Simulation summary

WC run on SrCd₂Sb₂, (112̄0) thin film, ca. 9 Å thick, outermost antimony exchanged for arsenic finished: VBM depth below vacuum = 3.76 eV
rSCAN run on Al2PAs in Pmn21, (100) surface, 3.9 Å film finished: VBM depth below vacuum = 6.14 eV
HSE06@PBE run on (112̄0)-oriented ordered Mg₀.₅Zn₀.₅Te surface in R3m, film thickness 8.8 Å finished: VBM depth below vacuum = 6.00 eV
LDA run on (100)-oriented ordered In₀.₇₅Ga₀.₂₅Te surface in I4̄2m, film thickness 4.1 Å finished: VBM depth below vacuum = 5.03 eV
PBE run on (112̄0)-oriented In₂GaSb₃ surface in P3m1, film thickness 4.5 Å finished: VBM depth below vacuum = 4.68 eV
r2SCAN+rVV10 run on Janus SnSSe, 2D sheet, 1 layer thick (remark: doubtful) finished: VBM depth below vacuum = 6.32 eV
HSE06@PBE run on HfZrO4 in P21, (001) surface, 5.3 Å film finished: VBM depth below vacuum = 5.09 eV
HSE06 run on Sn₃PbO₄, 2D sheet (remark: doubtful) finished: VBM depth below vacuum = 6.04 eV
PBE run on BN, neutral B vacancy (VB) in a sheet, 32-atom supercell finished: VBM depth below vacuum = 5.89 eV
PBEsol run on rock-salt BaO in Fm-3m, (110) surface, 7.9 Å film finished: VBM depth below vacuum = 2.79 eV; vs experiment: BaO (Fm-3m): ionisation energy = 5 eV (photoemission threshold)
r2SCAN run on (110)-oriented cubic ZnSe surface, film thickness 12.0 Å finished: VBM depth below vacuum = 5.95 eV; vs experiment: ionisation energy = 6.82 eV ((110) face)
PBEsol run on TlI, (110) film, about 15 Å thick, with K for the outermost Tl finished: VBM depth below vacuum = 4.91 eV
HSE06@PBE run on GaP in R-3m, (0001) surface, 6.4 Å film finished: VBM depth below vacuum = 5.32 eV; vs experiment: GaP (F-43m): ionisation energy = 5.83 eV (photothreshold)
PBEsol run on (112̄0)-oriented ordered In₀.₄Ga₀.₆As surface in R3m, film thickness 6.2 Å finished: VBM depth below vacuum = 4.99 eV
r2SCAN+D3(BJ) run on Bi₅SbTe₉ in Cm, 2D sheet, 1 layer thick finished: VBM depth below vacuum = 5.42 eV
HSE06@PBE run on (112̄0)-oriented ordered Ba₀.₅Sr₀.₅O surface in R3̄m, film thickness 3.8 Å finished: VBM depth below vacuum = 4.35 eV
PBE run on (100)-oriented HfO₂ surface in P4₂/nmc, film thickness 14.1 Å finished: VBM depth below vacuum = 5.83 eV
HSE06@PBE run on wurtzite CdTe in P63mc, (10-10) surface, 4.0 Å film finished: VBM depth below vacuum = 5.73 eV; vs experiment: CdTe (phase not stated): ionisation energy = 5.78 eV (photothreshold)
r2SCAN+rVV10 run on FeOCl-type HfNCl, 2D sheet, 2 layers thick finished: VBM depth below vacuum = 6.42 eV
PBE+D3(BJ) run on Mo5Se7Te3 in Cm, sheet, 1 layer (remark: doubtful) finished: VBM depth below vacuum = 5.38 eV
SCAN run on SiGe in Imm2, (010) surface, 12.9 Å film, hydrogen-capped finished: VBM depth below vacuum = 4.57 eV
PBE run on (100)-oriented In₃AsSb₂ surface in I4̄m2, film thickness 6.9 Å finished: VBM depth below vacuum = 4.62 eV
HSE06@PBE run on HfSSe in P3m1, 2D sheet, 1 layer thick finished: VBM depth below vacuum = 6.19 eV
HSE06@PBE run on zinc-blende ZnS in F-43m, (110) surface, 3.8 Å film finished: VBM depth below vacuum = 6.95 eV; vs experiment: ionisation energy = 7.5 eV ((110) face, photoemission)